Simulation summary

* W2N in R-3m: LDA atomic volume 11.8 Å³ per atom
* AlN in F-43m: MEAM (force field) atomic volume 10.4 Å³ per atom; vs lab value: AlN (P63mc): volume 10.43 Å³/atom (diffraction)
* Ni5CoIrMn in Pmmm: SevenNet-0 (machine-learned potential) arithmetic mean of the Voigt and Reuss shear moduli 61.40 GPa, E_VRH 166.5 GPa, Poisson's ratio νH in the Hill approximation 0.356, longitudinal wave velocity of the polycrystalline aggregate 5.042 km s⁻¹, isotropic aggregate VS 2.383 km s⁻¹, θD from elastic constants 353.6 K
* Nb4CN3 in P3m1, ordering with P3m1 symmetry, 12% of pairs unlike: LDA mean density of states in a window of roughly ±0.4 eV centred on EF 0.407 states/eV per atom, ΔE vs. P-6m2 order -21.49 meV/atom
* Ta2NbO6 in P-3m1: MACE-MPA-0 (machine-learned potential) (remark: doubtful: it relaxed to a cell whose proportions differ from the given one's by over 8%) atomic volume 10.6 Å³ per atom
* NiAl2 in I4/mmm, -1% biaxial strain in the (001) plane: PBEsol atomic volume 13.1 Å³ per atom
* ordered Si0.5Sn0.5 in P63mc, +0.5% equibiaxial strain in (0001): GFN1-xTB (tight binding) strain energy per atom 0.485 meV/atom, mean in-plane stress (negative in compression) 0.567 GPa
* TiSiC2 in P3m1: WC conduction-band effective mass 0.89 mₑ
* AlGaIn2S6 in P-6m2, at p = 1 GPa: PBEsol conduction-band effective mass 0.10 mₑ
* Al2NAs in P-4m2: LDA mean density of states in a window of roughly ±0.2 eV centred on EF 0.236 states/eV per atom, mean carrier speed at the Fermi energy 5.082 10⁵ m/s
* HfTiVCo9 in R3m: PBE atomic volume 11.9 Å³ per atom
* Pb7GeO8 in Cm: HSE06@PBE calculated minimum direct energy gap 1.985 eV
* CuAu-ordered Ga0.5Al0.5As in P-4m2, -2% equibiaxial strain in (001): PET-OMat-S (machine-learned potential) atomic volume 23.1 Å³ per atom
* ordered Sn0.75Si0.25O2 in Immm: HSEsol calculated electronic band gap 2.87 eV
* SnO, 2D sheet, +1.5% equibiaxial in-plane strain: PBE strain energy per atom 3.113 meV/atom, mean in-plane stress (σxx + σyy)/2 (negative in compression) 1.002 N/m
* ordered Mg0.5Cd0.5F2 in Cmmm, +3% equibiaxial strain in (010): LDA strain energy per atom 17.60 meV/atom, mean in-plane stress (negative in compression) 6.936 GPa
* Al4AsN3 in P-43m: SevenNet-0 (machine-learned potential) formation energy per atom -0.78 eV per atom
* SnPbSr6O2 in P4/mmm: LDA calculated electronic band gap 0.00 eV
* cubic BAs in F-43m: PBE+D3 conduction-band effective mass 0.29 mₑ
* rutile (TiO2), under biaxial strain of +2.4% in the (001) plane, other dimensions fixed: r2SCAN calculated minimum direct energy gap 2.379 eV; vs lab value: unstrained TiO2 (rutile, P42/mnm): smallest direct gap 3.2 eV
* h-BN, +0.75% equibiaxial strain in (0001): HSE06@PBE calculated electronic band gap 4.71 eV; vs lab value: unstrained BN (hexagonal, P63/mmc): band gap 5.97 eV (bulk)
* ferroelectric NbLiO3, +2.4% equibiaxial strain in (10-10): PBEsol calculated minimum direct energy gap 3.324 eV; vs lab value: unstrained NbLiO3 (R3c): smallest direct gap 3.9 eV (single crystal, 298 K, direct transition)
* ZnGeN2 in R-3m, +0.5% equibiaxial strain in (10-10): PBEsol atomic volume 9.6 Å³ per atom; vs lab value: unstrained ZnGeN2 (Pna21): volume 11.40 Å³/atom (diffraction)
* α-cristobalite SiO2: PBE lowest zone-centre optic mode frequency (negative when imaginary) 38.76 cm^-1, average electronic part of the relative permittivity 2.220; vs lab value: electronic permittivity 2.2 (along c)